Computed values

| Compound | Symmetry | System | Method | Remark | Result | measured |
|---|---|---|---|---|---|---|
| Cu₄SnGeS₆ | Cm | +2% biaxial strain in the (100) plane | r2SCAN meta-GGA | - | min. optical phonon freq. at Γ (imag. as negative) 60.73 cm-1 | - |
| AgTl₂TaO₄ | Cm | - | TPSSh | - | theoretical Eg^dir 3.202 eV | - |
| Co2Ni4In2BC | I4/mmm | on the lattice of Ir2Ni4In2BC | r2SCAN meta-GGA | - | min. optical phonon freq. at Γ (imag. as negative) 78.59 cm-1 | - |
| SiGeBi₂Se₆ | P31m | - | PET-OMat-S+D3(BJ) (machine-learned potential) | - | Hill shear modulus 12.48 GPa; E_VRH 32.15 GPa; highest Gamma-point phonon wavenumber of the calculated cell 432.7 cm-1; ΔE_mix vs. P3̄1m SiBiSe₃ and P3̄1m GeBiSe₃ 0.264 meV per atom; Poisson's ratio from the Hill-averaged bulk and shear moduli 0.288 | - |
| Ba₂MgCdZn₂Se₆ | C2/m | -0.8% biaxial strain in the (010) plane | DFT (PBEsol) | - | static dielectric constant κ 16 | - |
| Rb₂Te₅ | C2/m | - | HSEsol | - | theoretical band gap 0.8 eV | - |
| ordered Ga₀.₈Al₀.₂Sb | I4̄ | - | HISS | - | theoretical Eg^dir 1.539 eV; directional harmonic mean hole mass ⟨1/mh*⟩⁻¹ 0.132 m0; Hill shear modulus 38.51 GPa; E_VRH 95.00 GPa; elastic stiffness constant C11 103.5 GPa; elastic stiffness constant C12 33.67 GPa | Ga0.8Al0.2Sb (alloy, F-43m): band gap 0.94 eV (300 K, cast ingot, p-type 8.6e17 to 2.8e18 cm-3, optical) |
| BeCuAgGeS₄ | I4̄ | - | DFT (PBEsol) | - | directional harmonic mean hole mass ⟨1/mh*⟩⁻¹ 0.280 m0 | - |
| Tl₄Pt₂S₂TeSe | Cm | on the lattice of Cs4Pt2S2TeSe | DFT (PBEsol) | - | average distance from each atom to its closest neighbor 2.693 angstrom; avg. 1NN shell distance (Tl site) 3.607 angstrom | - |
| RbBaBO₃ | C2/m | - | r2SCAN+D3(BJ) | without LO-TO splitting | highest-frequency Γ mode without LO–TO splitting 1262 cm-1 | - |
| ordered Ga₀.₈₇₅Al₀.₁₂₅Te | P3m1 | - | HSE06+D3(BJ) | - | average volume per atom 29 Å³ per atom | - |
| Be2SnGeAs4 | I-4 | -1% biaxial strain in the (001) plane | DFT (PBEsol) | - | elastic strain energy 1.697 meV per atom; mean in-plane normal stress in the tension-positive convention -1.330 GPa | - |
| Ta₃Pd₂ | I4/mmm | -2% biaxial strain in the (001) plane | EAM (force field) | - | average volume per atom 17 Å³ per atom | - |
| Mg2ScAg3 | P4/mmm | - | PET-OMAD-S (machine-learned potential) | - | average volume per atom 18 Å³ per atom | - |
| delafossite silver indium oxide | R3̄m | - | DFT (PBEsol) | without LO-TO splitting | highest-frequency Γ mode without LO–TO splitting 602 cm-1 | highest zone-centre phonon 614 cm⁻¹ (3-layer polytype, powder, Raman) |
| MnNiGa | P63/mmc | - | r2SCAN meta-GGA | - | min. optical phonon freq. at Γ (imag. as negative) 98.34 cm-1 | - |
| KNaZnS₂ | C2/c | - | SevenNet-0 (machine-learned potential) | - | min. optical phonon freq. at Γ (imag. as negative) 64.57 cm-1 | - |
| BaMgAg₂V₂O₈ | P3̄ | +2.25% uniaxial strain along [1-100] | HSE12s | without LO-TO splitting | highest-frequency Γ mode without LO–TO splitting 939 cm-1 | - |
| FeCN2 | P-6m2 | - | r2SCAN meta-GGA | - | average volume per atom 10 Å³ per atom | FeCN2 (P63/mmc): volume 10.87 Å³/atom (293 K, diffraction) |
| CuPt2Si | C2/m | - | DFT (PBEsol) | - | electron-phonon resistivity at 300 K 17 μΩ-cm | - |
| CdHgSeTe | Pm | - | r2SCAN meta-GGA | without LO-TO splitting | highest-frequency Γ mode without LO–TO splitting 171 cm-1 | - |
| ZrMoSe₃Te | P3m1 | at 1 GPa | rVV10 | without LO-TO splitting | highest-frequency Γ mode without LO–TO splitting 309 cm-1 | - |
| KNaTiF6 | P312 | - | r2SCAN+SOC | - | formation enthalpy -3.5 eV per atom | - |
| TaPtAl | F-43m | -2.4% uniaxial strain along [110] | M06-2X | - | theoretical Eg^dir 3.224 eV | - |
| N₂SeS₂O₂ | C2/c | at 1 GPa | r2SCAN+D3(BJ) | - | longest center-to-vertex distance in the Se coordination polyhedron 1.812 angstrom; volume strain εV -6.301 % | - |
| Rb2SeCl4IBr | I4mm | +2.4% biaxial strain in the (110) plane, other dimensions held | DFT (PBEsol) | - | theoretical band gap 1.8 eV | - |
| ordered Sn₀.₅Ge₀.₅ | P3m1 | - | HSE12s | - | min. optical phonon freq. at Γ (imag. as negative) 39.76 cm-1 | - |
| Zn₂HfO₄ | C2/m | +1% biaxial strain in the (010) plane, other dimensions held | r2SCAN meta-GGA | - | elastic strain energy 2.388 meV per atom; mean in-plane normal stress in the tension-positive convention 3.010 GPa | - |
| CaMgHfZrN₄ | P2/m | - | PET-OMat-S (machine-learned potential) | - | bulk modulus B 169 GPa | - |
| YAu₅ | P6/mmm | - | HSE06 hybrid DFT | - | elastic stiffness constant C33 188.1 GPa; elastic stiffness constant C44 16.53 GPa; Poisson's ratio from the Hill-averaged bulk and shear moduli 0.395; isotropic aggregate VP 3.319 km s⁻¹; polycrystalline shear wave velocity 1.380 km s⁻¹; Debye characteristic temperature from elastic data 170.2 K | - |
| Cd₃Sn₃S₄Se₂ | P3m1 | - | mBEEF | doubtful: it includes the strain energy of another functional's geometry | formation enthalpy -0.4 eV per atom | - |
| Pb4S2SeTe | I-4m2 | at 1.5 GPa | HISS | - | average volume per atom 28 Å³ per atom | - |